DFT results

GGA-PBE predicts that a (010)-oriented surface of indium scandium aluminum oxide (InScAl2O6) [P2_1/c] (10.3 Å slab) has an electron affinity χ of 4.34 eV.

WC gives a (11-20)-oriented surface of GeSiCSn [R3m] (9.4 Å slab) (remark: doubtful: it includes the strain energy of another functional's geometry) a surface energy per unit area of 1.17 J/m².

LDA predicts that a thin (0001)-oriented layer of nickel (thickness of about 10 Å, with substitution of the outermost Ni by Cu) has a net magnetization of 0.29 Bohr magnetons per atom.

GGA-PBE gives Bi_Te in a sheet of Sb2Se2Te (1 in every 7 substituted) a substitutional energy of 1.24 eV.

MACE-MPA-0+D3(BJ) (machine-learned potential) gives N_O (next to 1 Ti) in hafnium titanate [P2_1/m] (1 in every 32 substituted) a substitutional energy of 4.09 eV.

PET-OMat-S (machine-learned potential) predicts that TaNbAs2SbP [Cm] has a cell volume per atom of 19.2 Å³/atom.

GGA-PBE gives MgCr2O4 [Fd-3m] (remark: not the ground state) a computed energy band gap of 1.33 eV. When MgCr2O4 (Fd-3m) is measured, the band gap is 3.1 eV (nanostructure).

rSCAN gives a (010)-oriented surface of BiSbSe3 [Cc] (14.9 Å slab) (remark: doubtful: it includes the strain energy of another functional's geometry) a surface energy per unit area of 0.09 J/m².

LDA predicts that a (010)-oriented surface of β-silver telluride [P2_1/c] (8.8 Å slab) (remark: doubtful: it includes the strain energy of another functional's geometry) has a surface energy per unit area of 0.45 J/m².

LDA predicts that a two-dimensional (2D) nanosheet of copper tin oxide (CuSnO2) [P4mm] (number of layers: 1) has an E_f of -0.87 eV atom⁻¹.

r²SCAN+rVV10 gives a two-dimensional (2D) nanosheet of Sn3SSe5 [P31m] (number of layers: 1) (remark: doubtful) a valence band maximum below the vacuum level of 6.47 eV.

LDA predicts that the (010) surface of InAl3AsBi3 [Cm] (8.9 Å film) (remark: doubtful: it includes the strain energy of another functional's geometry) has a surface energy per unit area of 0.50 J/m².

LDA gives a two-dimensional (2D) nanosheet of ScSbTe3 [P2/m] (2-layer) an electron affinity χ of 5.13 eV.

r²SCAN gives a (110)-oriented surface of Mg-Ag-Zn compound Mg2AgZn [Fm-3m] (11.7 Å slab) a surface energy per unit area of 0.85 J/m².

GGA-PBE gives lanthanum nickel tin silicide (LaNi2SnSi) [I4mm] an E_f of -0.63 eV atom⁻¹.

PET-OMat-S (machine-learned potential) predicts that Va_S× (site 4 of 7) in Mo3VS7Se [Cm] (24-atom cell, μi = μi(pure element)) (remark: doubtful: it includes the strain energy of another functional's geometry) has a formation energy of 2.79 eV.

GGA-PBEsol predicts that a (001)-oriented surface of B1 germanium carbide (10.8 Å slab) has a vacuum work function of 4.58 eV.

LDA gives Y2ScInN4 [R3m] a hole eff. mass (directional harmonic avg.) of 0.422 m_e.

r²SCAN+D3(BJ)-ATM gives a neutral N interstitial in GeSi5N8 [I-4] (28-atom cell) a total spin magnetic moment of the cell of 1 Bohr magnetons and a maximum local spin moment of 0.205 Bohr magnetons.

non-SCC DFTB+LJ (tight binding) predicts that a (10-10)-oriented surface of wurtzite boron nitride (4.4 Å slab) has a surface energy per unit area of -1.21 J/m².

revPBE predicts that zirconium manganese nickel telluride (Zr12MnNiTe4) [P-62m] (remark: doubtful: it includes the strain energy of another functional's geometry) has an enthalpy of mixing ΔH_mix from the P-62m end members Zr6MnTe2 and Zr6NiTe2 of -3.616 meV atom⁻¹.

GGA-PBE predicts that a (110)-oriented surface of Fe-Pt-Ni compound Fe2PtNi [Pmmm] (4.3 Å slab) has a vacuum work function of 4.89 eV.

GGA-PBEsol predicts that iron molybdenum silicide (FeMoSi2) [P2_1] has a cell volume per atom of 12.6 Å³/atom.

GGA-PBEsol gives Tl3AsS3 [R3m] a hole eff. mass (directional harmonic avg.) of 0.362 m_e.